{"compound": "Cs2KRbTe2", "space_group": "P-4m2", "method": "r²SCAN", "calculated density [g/cm³]": 3.249, "mean nearest-neighbour distance [Å]": 3.762, "mean bond length at the Rb site for 4-fold coordination [Å]": 3.793, "mean bond length at the K site for 4-fold coordination [Å]": 3.747}
{"compound": "AgAsSe", "space_group": "P-3m1, #164", "method": "r2SCAN+D3(BJ)", "density of states within about 0.2 eV of the Fermi energy [states/eV per atom]": 0.377}
{"compound": "Zr2Ag3", "space_group": "P4/nmm, #129", "method": "GGA-PBEsol", "elastic stiffness coefficient c33 [GPa]": 187.4, "elastic stiffness coefficient c44 [GPa]": 68.31, "ν_VRH": 0.350}
{"compound": "Zr3SSe3Te2", "space_group": "P3m1, #156", "method": "r2SCAN+rVV10", "lattice parameter a [Å]": 3.829, "lattice constant c [Å]": 19.07, "calculated density [g/cm³]": 5.472, "mean nearest-neighbour distance [Å]": 2.709}
{"compound": "KBr2", "space_group": "C2/m, #12", "system": "+4.5% biaxial strain in the (100) plane, other dimensions held", "method": "HSE06", "theoretical smallest valence-to-conduction band gap at the same k-point [eV]": 3.341, "E_strain [meV/atom]": 11.64, "avg. in-plane stress (+ = tension) [GPa]": 0.904}
{"compound": "Mn2FeZn", "space_group": "P4/mmm, #123", "method": "GGA-PBEsol", "bulk modulus K [GPa]": 170}
{"compound": "Hf3S3Se2Te", "space_group": "P3m1, #156", "method": "rev-vdW-DF2", "V/N [Å³/atom]": 24.4}
{"compound": "K6Hg3O", "space_group": "C2/m, #12", "system": "at 2 GPa", "method": "optPBE-vdW", "V/N [Å³/atom]": 31.8}
{"compound": "Ag2Al", "space_group": "C2/c, #15", "method": "HSE06", "density of states within about 0.2 eV of the Fermi energy [states/eV per atom]": 0.262}
{"compound": "BSe (boron monoselenide)", "space_group": "R-3m, #166", "system": "+1.6% biaxial strain in the (0001) plane, other dimensions held", "method": "evGW0@r2SCAN", "remark": "doubtful: a control may not isolate what it is meant to, or may not be quite as described", "theoretical smallest valence-to-conduction band gap at the same k-point [eV]": 4.126}
{"compound": "FeSi-type ruthenium monosilicide", "space_group": "P2_13, #198", "method": "HSE12s", "theoretical bandgap energy [eV]": 0.74, "observed": "band gap = 0.26 eV (electrical transport)"}
{"compound": "Na2Li2SnO4", "space_group": "C2/m, #12", "system": "+1.5% uniaxial strain along [100]", "method": "GGA-PBEsol", "static k value": 7.9}
{"compound": "Hg2Zn3S2Te3", "space_group": "R3m, #160", "system": "+1% biaxial strain in the (10-10) plane", "method": "Stillinger-Weber (force field)", "E_strain [meV/atom]": 1.545, "avg. in-plane stress (+ = tension) [GPa]": 0.915}
{"compound": "LiAuP2", "space_group": "C2/m, #12", "method": "r2SCAN+rVV10", "direction-averaged hole mass mh (harmonic mean) [m_e]": 0.287}
{"compound": "YNiZn4", "space_group": "R3m, #160", "system": "on the lattice of YPdZn4", "method": "LAK", "theoretical bandgap energy [eV]": 0.00}
{"compound": "RuPdNi2Ge2", "space_group": "P4mm, #99", "method": "MACE-MPA-0 (machine-learned potential)", "lowest zone-center optical phonon frequency (negative if imaginary) [1/cm]": 93.17}